According to GGA-PBEsol, a 2D form of InS has an EA of 4.48 eV.
According to PBE+U, Ca4Fe6ReO16 (Fmm2) has a maximum site-projected spin moment of 4.210 μB.
At the GGA-PBE level, KSn2 (Fd-3m) shows a compression modulus of 26 GPa.
According to PET-OMat-S (machine-learned potential), GaAsP2Se6 (P21) (remark: without LO-TO splitting) has an ω_max(Γ) of 465 cm⁻¹.
At the LDA level, monoclinic Sn4SSeTe2 (Pm) shows an average volume per atom of 27.1 Å³/atom.
At the GFN1-xTB (tight binding) level, TiO2 (P6222) (-3% biaxial strain in the (11-20) plane) shows a strain energy of 7.596 meV atom⁻¹ and an avg. in-plane stress (+ = tension) of -2.333 GPa.
According to PET-MAD-S 1.6 (machine-learned potential), rhombohedral CdHgSeTe (R3m) (+3% biaxial (0001) strain at constant perpendicular cell length) has a lowest zone-center optical phonon frequency (negative if imaginary) of 27.53 cm⁻¹.
At the GGA-PBE level, rhombohedral GeS (R3m) shows a computed Eg (direct) of 0.510 eV. Experimentally, GeS (Pnma) has a smallest direct gap of 1.6 eV (single crystal, room-temperature absorption).
At the GGA-PBEsol level, In6GaAlN8 (P3m1) shows a mh* (harmonic average over directions) of 0.140 m₀.
According to GGA-PBEsol, trigonal Au3InSn4 (P-3m1) (-0.75% biaxial strain parallel to (11-20)) has an a of 4.362 angstrom, a lattice constant c of 23.11 angstrom, a ρ of 10.21 g/cm^3, an average nearest-neighbor distance of 2.826 angstrom, a min. Sn–1NN distance of 2.787 angstrom and a d_max from Sn to its first coordination shell of 3.530 angstrom.
At the HSE06@PBE level, orthorhombic AlGaPAs (Pmc21) (pressurized to 1 GPa) shows a computed Eg (direct) of 2.032 eV.
At the HSE06@PBE level, Ba2ZrSnO6 (P4/mmm) (-1.2% biaxial strain in the (001) plane) shows a computed Eg (direct) of 4.466 eV. Experiment gives unstrained BaZr0.5Sn0.5O3 (alloy, Pm-3m) a band gap of 4.2 eV (UV-vis diffuse reflectance at room temperature).
According to LDA, tetragonal CaTiO3 (P4mm) (remark: without LO-TO splitting) has an ω_max(Γ) of 664 cm⁻¹.
According to GGA-PBEsol, SiC3 (Imm2) (+2% uniaxial strain along [100]) has an a of 2.834 angstrom, a lattice parameter b of 9.417 angstrom, a lattice constant c of 4.906 angstrom, a ρ of 3.253 g/cm^3, an average nearest-neighbor distance of 1.626 angstrom and a min. Si–1NN distance of 1.843 angstrom.
At the HSEsol level, monoclinic SnReS2Se2 (Cm) shows a maximum site-projected spin moment of 1.052 μB.
According to LDA, orthorhombic SnSiGe2 (Pmm2) has an E_f of 0.08 eV per atom.